First-principles data

sodium tin bromide (NaSnBr₃) (space group R3c); r²SCAN+rVV10; mean atomic volume: 32 Å³ per atom
Pd₂₆Al₂₇ (space group Pm3̄m); r2SCAN; mean atomic volume: 14 Å³ per atom
NaVF₃ (space group Pnma); r²SCAN+U; mean atomic volume: 12 Å³ per atom
CaMgGe₂O₆ (space group R3); r2SCAN; mean atomic volume: 11 Å³ per atom
Y₃Fe₂Ge₃ (space group Cmcm); r2SCAN; mean atomic volume: 20 Å³ per atom
silver tetraiodomercurate (Ag₂HgI₄) (space group P4̄m2); r²SCAN+rVV10; mean atomic volume: 35 Å³ per atom; vs experimental value: Ag2HgI4 (I-4): volume 36.01 Å³/atom (diffraction)
PbTa2S4 (space group R-3m); vdW-DF-cx; mean atomic volume: 20 Å³ per atom
NbBr₂F₂ (space group Immm); r²SCAN+rVV10; mean atomic volume: 21 Å³ per atom
HgUO₄ (space group Cmmm); r²SCAN+rVV10; mean atomic volume: 15 Å³ per atom
GaPCl₈ (space group P4̄m2); r²SCAN+D4; mean atomic volume: 27 Å³ per atom
Li₂WO₃(TeO₃) (space group P31c); r²SCAN+rVV10; mean atomic volume: 12 Å³ per atom; vs experimental value: Li2WO3(TeO3) (P21/c): volume 12.21 Å³/atom (293 K, diffraction)
Cu₂Th₃P₂O₄ (space group I4/mmm); r2SCAN; mean atomic volume: 15 Å³ per atom
beta-BaCu₄S₃; r²SCAN+rVV10; mean atomic volume: 18 Å³ per atom; vs experimental value: volume 18.24 Å³/atom (diffraction)
NaLa₃I₄ (space group P3̄m1); r2SCAN; mean atomic volume: 33 Å³ per atom
LiSbS₂ (space group R3̄m); PBE; mean atomic volume: 21 Å³ per atom
cubic Laves phase LuCo₂ (space group Fd3̄m); r2SCAN; mean atomic volume: 15 Å³ per atom; vs experimental value: volume 15.06 Å³/atom (diffraction)